Calculated properties

## Ag (C2/m, monoclinic)
SCC-DFTB (tight binding) results
V/N: 19 Å³ per atom
measured: Ag (Fm-3m): volume = 17.06 Å³/atom (diffraction)